{"compound": "tetragonal Zn3PtGa4", "space_group": "P4/mmm, no. 123", "method": "PET-OMat-S (machine-learned potential)", "volume per atom [A^3/atom]": 16.6}
{"compound": "rhombohedral Ge5Si3C2", "space_group": "R3m, no. 160", "method": "BEEF-vdW", "volume per atom [A^3/atom]": 18.1}
{"compound": "In2Sb2Te3Se3", "space_group": "Pm", "method": "rVV10", "volume per atom [A^3/atom]": 30.7}
{"compound": "tetragonal chalcocite (Cu2S)", "method": "DFT-PBEsol", "volume per atom [A^3/atom]": 14.1, "expt.": "volume = 15.02 Å³/atom (diffraction)"}
{"compound": "hexagonal DyAu3Ga2", "space_group": "P6/mmm, no. 191", "method": "MACE-MPA-0 (machine-learned potential)", "volume per atom [A^3/atom]": 19.8}
{"compound": "triclinic MnGa2S2Se2", "space_group": "P1, no. 1", "method": "DFT-PBEsol", "volume per atom [A^3/atom]": 22.6}
{"compound": "orthorhombic Rb2AgF3", "space_group": "Immm, no. 71", "method": "DFT (r2SCAN)", "volume per atom [A^3/atom]": 19.4}
{"compound": "thortveitite (Sc2Si2O7)", "space_group": "C2/m", "system": "-3% biaxial strain in the (100) plane", "method": "hybrid DFT (HSE06)", "volume per atom [A^3/atom]": 11.1, "expt.": "unstrained Sc2Si2O7 (C2/m): volume = 11.47 Å³/atom (diffraction)"}
{"compound": "InP", "method": "r2SCAN+D3(BJ)", "volume per atom [A^3/atom]": 25.4, "expt.": "volume = 25.27 Å³/atom (diffraction)"}
{"compound": "orthorhombic ZnHg3S3Te", "space_group": "Pmn21, no. 31", "method": "Stillinger-Weber (force field)", "volume per atom [A^3/atom]": 25.7}
{"compound": "monoclinic Ta2Li", "space_group": "P21/m, no. 11", "system": "pressure: 5 GPa", "method": "CHGNet 0.3.0 (machine-learned potential)", "remark": "doubtful: it relaxed to a cell whose proportions differ from the given one's by over 8%", "volume per atom [A^3/atom]": 16.8}
{"compound": "trigonal Mg2Al2S3Te2", "space_group": "P-3m1, no. 164", "system": "pressure: 3 GPa", "method": "rVV10", "volume per atom [A^3/atom]": 23.1}